Computed values

r2SCAN gives Mo$_5$Ta$_3$ [P2/m] a resistivity times mean free path along worst axis of 11.4 ×10⁻¹⁶ Ω m². r2SCAN gives SnHf$_3$B [Cmcm] a shear modulus of 85.4 GPa, a Young's modulus of 211 GPa, a Poisson ratio of 0.23, a density of 11.6 g/cm³, a hydrostatic bulk modulus of 130 GPa and a universal anisotropy index of 0.36. r2SCAN shifted to the HSE06 gap gives Na$_4$GeS$_4$ [P-42$_1$c] a refractive index at 589 nm (across c) of 2.05 and a refractive index at 589 nm (along c) of 2.04. r2SCAN gives SnTi$_2$Sc [Cmcm] a unscreened plasma energy of free electrons of 1.76 eV, a least unscreened plasma energy over polarisations of 0.98 eV, a lowest plasmon of 15.51 eV, a sunlight absorbed by an opaque piece of 44 %, a daylight through a 10 nm film of 21 % and a width of hyperbolic range of 0.00 eV. r2SCAN gives In$_6$CuCa [P4/mmm] a colour CIELAB (L*) of 87, a colour CIELAB (a*) of 0.00, a colour CIELAB (b*) of -3 and a colour CIELAB (C*) of 3. r2SCAN predicts that RhNi$_2$Nb [Pmmn] has a quadrupole coupling size (Ni) of 2.11 MHz, a highest NQR line (Ni) of 1.08 MHz, a field gradient Vzz (Rh) of 8.95 ×10²¹ V/m² and a field gradient's asymmetry (Rh) of 0.16. r2SCAN predicts that CrMg$_2$BaN$_4$ [Pmn2$_1$] has a shear modulus of 43.7 GPa, a Young's modulus of 115 GPa, a Poisson ratio of 0.32, a density of 4.28 g/cm³, a hydrostatic bulk modulus of 101 GPa and a universal anisotropy index of 1.2. r2SCAN+rVV10 predicts that SnPbS$_3$ [Pnma] has a distance to the next valence band of 0.00 eV. r2SCAN gives W$_4$V$_9$ [R-3m] a nearest neighbours (V–V) of 2.29 Å and a nearest neighbours (V–W) of 2.76 Å. r2SCAN+rVV10 gives BiSn$_2$Sc$_6$Te$_3$ [C2/m] an interband ε2 (0.5 eV) of 4.0, an interband ε2 (0.75 eV) of 11, an interband ε2 (1 eV) of 14, an interband ε2 (1.25 eV) of 15, an interband ε2 (1.5 eV) of 17 and an interband ε2 (2 eV) of 13. r2SCAN + spin-orbit coupling predicts that SnRhTe [P2$_1$/c] has a valence spin splitting of 0.00 meV, a valence spin splitting coefficient α of 0.00 eV Å, a conduction spin splitting of 0.00 meV and a conduction spin splitting coefficient α of 0.00 eV Å. HSE06 predicts that LaWN3 [R3m] has a calculated least direct gap of 2.72 eV, a calculated band gap with spin-orbit coupling of 1.36 eV and a calculated least direct gap with spin-orbit coupling of 2.51 eV. In the lab, LaWN3 (R3c) shows a smallest direct gap of 2.2 eV (powder) and a band gap of 1.2 eV (powder).